First-principles data

Within GGA-PBEsol, Y₂SiGeO₇ in Cm (-2% [010] uniaxial strain) is found to have a me* of 0.47 mₑ.
Al4As3Sb in Pmm2 (on the lattice of Ga4As3Sb) was studied in GGA-PBEsol, where its compression modulus equals 71 GPa.
ordered InP₀.₂₅As₀.₇₅ in I-42m was studied in revTPSS (remark: doubtful: it includes the strain energy of another functional's geometry), where its E − E(P-4m2 ordering) equals -0.756 meV per atom.
A freestanding sheet of ReMoO₆ was studied in GGA-PBEsol (remark: doubtful), where its N(E) within ~0.2 eV of EF equals 0.195 states/eV per atom.
Within GGA-PBEsol, L10 PtFe in P4/mmm is found to have a net spin moment of 1.60 μ_B/atom. In the lab, PtFe (P4/mmm) shows a net moment of 1.7 μB/atom.
Within r²SCAN, Ba3SrMo4O16 in P1 (+1.5% biaxial strain in the (010) plane) (remark: doubtful) is found to have a direction-averaged hole mass mh (harmonic mean) of 3.305 mₑ.
Within GGA-PBE, a freestanding sheet of TiSSe is found to have a work function Φ of 5.44 eV.
Sr₃HfTi₂O₉ in P4/mmm (+2.4% [001] uniaxial strain) was studied in SevenNet-0 (machine-learned potential), where its atomic volume equals 13.1 Å³/atom.
SnSiO4 in P321 was studied in r²SCAN, where its ΔHf equals -2.20 eV atom⁻¹.
VCr in Pm-3m was studied in GGA-PBEsol, where its N(E) within ~0.2 eV of EF equals 0.837 states/eV per atom, its Fermi-surface average of vF equals 5.004 10⁵ m/s, its Voigt–Reuss–Hill shear modulus equals 59.96 GPa, its VRH Young's modulus equals 166.1 GPa, its C11 equals 409.2 GPa and its C12 equals 156.9 GPa.
Within PET-OMat-S (machine-learned potential), ordered Ge₀.₁₂₅Si₀.₈₇₅ in R3m (-3% [0001] uniaxial strain) is found to have a strain-induced change in total energy of 10.12 meV per atom and an axial stress under uniaxial loading (tensile positive) of -5.189 GPa.
HfAl in P-6m2 (+2% [1-100] uniaxial strain) was studied in GGA-PBEsol, where its lattice constant a equals 3.062 Å, its lattice parameter c equals 4.802 Å, its theoretical density equals 8.881 g/cm³, its average nearest-neighbor distance equals 2.967 Å, its minimum first-shell coordination distance d_min of Hf equals 2.967 Å and its longest Hf bond length in the first coordination shell equals 3.062 Å. In experiments on unstrained HfAl (Cmcm), the density is 9.042 g/cm³ (X-ray).
scheelite HfGeO₄ was studied in GGA-PBE, where its atomic volume equals 10.5 Å³/atom. As measured, HfGeO4 (I41/a) has a volume of 10.34 Å³/atom (diffraction).
BiI in Pm-3m was studied in PBE+D3(BJ) (remark: doubtful), where its N(E) within ~0.2 eV of EF equals 0.782 states/eV per atom.
Within PET-MAD-S 1.6 (machine-learned potential), ordered PbZr₀.₅Ti₀.₅O₃ in I4mm (-0.8% isotropic strain within the (001) plane) is found to have an atomic volume of 13.5 Å³/atom.
Within PET-MAD-S 1.6 (machine-learned potential), Co2Si-type Ni₂Ge (-1.5% isotropic strain within the (001) plane) is found to have a strain-induced change in total energy of 3.302 meV per atom and an avg. in-plane stress (+ = tension) of -3.140 GPa.
Within LDA, Nb₃Mo₃C₄ in P4mm is found to have a N(E) within ~0.2 eV of EF of 0.488 states/eV per atom.
Within GGA-PBEsol, PbGe₃ in P6₃mc is found to have an atomic volume of 26.9 Å³/atom.
Within GFN1-xTB (tight binding), Ti₃HfCN₃ in R3m (-1% isotropic strain within the (0001) plane) is found to have a strain-induced change in total energy of 2.009 meV per atom and an avg. in-plane stress (+ = tension) of -4.402 GPa.
antiperovskite Sc3InN in Pm-3m (-4.5% biaxial strain in the (001) plane) was studied in GGA-PBE, where its N(E) within ~0.2 eV of EF equals 0.440 states/eV per atom, its strain-induced change in total energy equals 62.13 meV per atom and its avg. in-plane stress (+ = tension) equals -13.66 GPa.
WS₂ in P6₃/mmc was studied in PBE0, where its calculated VBM–CBM gap equals 2.14 eV. Experiment gives it a band gap of 1.35 eV (2H, single crystal, 300 K, indirect, optical absorption).
Within PBE+U, Mn7Co5O16 in C2 is found to have a ΔHf of -1.74 eV atom⁻¹.
Within SevenNet-0 (machine-learned potential), Rb₄Pd₃Ni₃S₈ in C2 (remark: without LO-TO splitting) is found to have an ω_max(Γ) of 343 cm^-1.
CaMgSi in Pnma (-0.75% isotropic strain within the (001) plane) was studied in HSE06 (remark: doubtful: the step to a band edge, which was taken from another method's bands, may not hold here), where its calculated minimum direct band gap equals 0.310 eV. Experimentally, unstrained CaMgSi (Pnma) has a band gap of 0.26 eV (photoemission).